Calculated properties

Crystal & Symmetry & System & Method & Remark & Electron effective mass [mₑ] & measured \\
\hline
trigonal In$_{3}$GaSe$_{4}$ (indium gallium selenide) & P3m1 & -0.75% axial strain in the [1$\bar{1}$00] direction & PBEsol+D3(BJ) & - & 0.07 & - \\
Li2Sr2CTe & Pmn21 & - & PBE & - & 0.22 & - \\
zinc telluride (ZnTe) & - & +1.2% (001) biaxial strain & WC & - & 0.07 & unstrained ZnTe (F-43m): electron mass = 0.13 m_e \\
orthorhombic CuGaSTe & I2$_{1}$2$_{1}$2$_{1}$ & -0.8% (010) biaxial strain & PBE+D3(BJ) & doubtful: the gap is so narrow that the bands may be inverted & 0.06 & - \\
monoclinic Cd$_{2}$TeSe & Cm & +3% axial strain in the [010] direction & vdW-DF-cx & - & 0.06 & - \\
monoclinic BiSb$_{3}$Se$_{4}$Te$_{2}$ & Pm & -3% (001) biaxial strain & TPSS & doubtful: the gap is so narrow that the bands may be inverted & 0.17 & - \\
trigonal MgZn$_{2}$O$_{3}$ (magnesium zinc oxide) & P3m1 & -1.2% (0001) biaxial strain & PBEsol & - & 0.22 & - \\
BaCaTi2O6 & P4/mmm & on the lattice of BaCaHf2O6 & PBE & doubtful & 0.68 & - \\
monoclinic MgCd$_{2}$ZnTe$_{4}$ (magnesium cadmium zinc telluride) & Cm & -1% axial strain in the [001] direction & PBE & - & 0.09 & - \\
Cd4SeTe3 & Cm & +1.2% biaxial strain in the (100) plane & PBE & - & 0.05 & - \\
trigonal WMo$_{3}$S$_{7}$Se & P3m1 & -1% (0001) biaxial strain & PBEsol & - & 0.60 & - \\
trigonal InGaSSe & P3m1 & -3% (0001) biaxial strain & PBE+D3(BJ) & - & 0.15 & - \\